Computed values

Co$_{3}$LiGa$_{2}$ [P4/mmm, #123] was studied in r2SCAN (remark: doubtful), where its magnetization M equals 0.33 μ_B/atom.
Within r2SCAN+rVV10, the (100) surface of MnPdNiGa [I-4m2] (3.8 Å film) is found to have a magnetization M of 1.15 μ_B/atom.
ScCoPdAl [F$\bar{4}$3m, #216] was studied in mBEEF, where its magnetization M equals 0.25 μ_B/atom.
The (001) facet of CeSI (cerium sulfide iodide) [Pbca, #61] (thickness t = 3.7 Å) was studied in optPBE-vdW, where its magnetization M equals 0.33 μ_B/atom.
Sr2FeNbO6 [P21/c] was studied in GAM (remark: not the ground state), where its magnetization M equals 0.50 μ_B/atom.
The (11$\bar{2}$0) facet of FrRhF$_{6}$ [R$\bar{3}$, #148] (thickness t = 12.0 Å) was studied in HSE06 (remark: doubtful: the cell isn't fully relaxed), where its magnetization M equals 0.25 μ_B/atom.
Within r2SCAN, the (100) facet of TiVO$_{4}$ [Pmma, #51] (thickness t = 7.6 Å) is found to have a magnetization M of 0.17 μ_B/atom.
Within PBEsol, the (0001) facet of D019 Ni$_{3}$In (thickness t = 4.2 Å) is found to have a magnetization M of 0.30 μ_B/atom.
A two-dimensional (2D) nanosheet of VSn$_{2}$S$_{5}$Se [Cm, #8] (1L) was studied in r2SCAN+D3(BJ), where its magnetization M equals 0.11 μ_B/atom.
Within PBEsol, the (110) facet of M-fergusonite samarium niobate (thickness t = 9.7 Å) is found to have a magnetization M of 0.83 μ_B/atom.
The (010) facet of V$_{2}$Ti$_{2}$O$_{7}$ [P$\bar{1}$, #2] (thickness t = 15.0 Å) was studied in r2SCAN+rVV10, where its magnetization M equals 0.36 μ_B/atom.
Within vdW-DF-C09, the (110) facet of MnAlSi [I4mm, #107] (thickness t = 8.5 Å) is found to have a magnetization M of 0.33 μ_B/atom.
BaCoGe [P4/nmm, #129] was studied in HSE06, where its magnetization M equals 0.10 μ_B/atom.
Within vdW-DF, Sc$_{2}$V$_{3}$O$_{8}$ [C2/m, #12] is found to have a magnetization M of 0.38 μ_B/atom.
Within HSE06, the (110) surface of Mn2CoSn [F-43m] (8.4 Å film) is found to have a magnetization M of 2.34 μ_B/atom.
Within HISS, Nb$_{5}$Mo$_{4}$Fe [P4/mmm, #123] is found to have a magnetization M of 0.11 μ_B/atom.
The (11-20) surface of Ru2IrCo [P-6m2] (4.0 Å film) was studied in HSEsol, where its magnetization M equals 1.35 μ_B/atom.
Within PBEsol, K$_{2}$MnCl$_{6}$ (potassium hexachloromanganate(IV)) [Fm$\bar{3}$m, #225] is found to have a magnetization M of 0.33 μ_B/atom.
Cu3Ta2O8 [P-1] was studied in AM05 (remark: not the ground state), where its magnetization M equals 0.13 μ_B/atom.
Within HSE06, the (100) surface of VO2 [I4/m] (10.0 Å film) is found to have a magnetization M of 0.33 μ_B/atom.
The (11$\bar{2}$0) facet of MnSe (manganese selenide) [P6$_{3}$/mmc, #194] (thickness t = 3.8 Å) was studied in PBEsol+SOC (remark: not the ground state), where its magnetization M equals 2.08 μ_B/atom.
CaCu$_{3}$Si$_{3}$GeO$_{12}$ [R$\bar{3}$, #148] was studied in PBEsol, where its magnetization M equals 0.15 μ_B/atom.
Within HSE06, the (11$\bar{2}$0) facet of RuNiCu$_{2}$ [R3m, #160] (thickness t = 3.9 Å) (remark: doubtful: the cells may be in different spin or electronic states, so their differences needn't come from the stated change) is found to have a magnetization M of 0.62 μ_B/atom.
Cu$_{2}$CrSnS$_{4}$ [P$\bar{4}$2m, #111] was studied in N12, where its magnetization M equals 0.48 μ_B/atom.
A two-dimensional (2D) nanosheet of BaRh$_{2}$F$_{12}$ [P$\bar{1}$, #2] (thickness of 2 layers) was studied in r2SCAN+D3(BJ), where its magnetization M equals 0.27 μ_B/atom.
Within HSE06, a (100) film of ZrCoPt2 (about 8 Å thick ({110} on the underlying tetragonal axes)) is found to have a magnetization M of 0.34 μ_B/atom.
GdSi [Pnma] was studied in r2SCAN, where its magnetization M equals 3.80 μ_B/atom. When it is measured, the saturation moment per atom is 3.65 μB (single crystal, in a saturating field, 4.2 K, pulsed-field magnetization up to 40 T).
Within HSE06, MnGe (manganese monogermanide) [P2$_{1}$3, #198] is found to have a magnetization M of 1.35 μ_B/atom. In experiments on it, the saturation moment per atom is 1 μB (cubic B20 (FeSi type), ceramic, high-field magnetisation).
Fe$_{3}$Ni$_{2}$ [Pmna, #53] was studied in r2SCAN, where its magnetization M equals 1.95 μ_B/atom. Experiment gives Fe0.6Ni0.4 (alloy, Fm-3m) a saturation moment per atom of 1.8 μB (experimental value quoted from Swartzendruber et al.).
A sheet of CuF3 [C2/m] (1 layer) was studied in HSE06+D3, where its magnetization M equals 0.50 μ_B/atom.
VTaGe [P$\bar{6}$2m, #189] was studied in PBEsol, where its magnetization M equals 0.33 μ_B/atom.
The (11-20) surface of MgVN2 [R-3m] (4.3 Å film) was studied in r2SCAN+D3(BJ)-ATM, where its magnetization M equals 0.08 μ_B/atom.